Q: What does PET-MAD-S 1.6 (machine-learned potential) give for spinel CuIn₅S₈?
A: The cell volume per atom is 22.0 Å^3/atom.

Task: estimate the GFN1-xTB (tight binding) result for BN (P-6m2) (+2% biaxial strain in the (0001) plane).
Answer: cell volume per atom 9.6 Å^3/atom
Experimentally, unstrained BN (F-43m) has a volume of 5.91 Å³/atom (diffraction).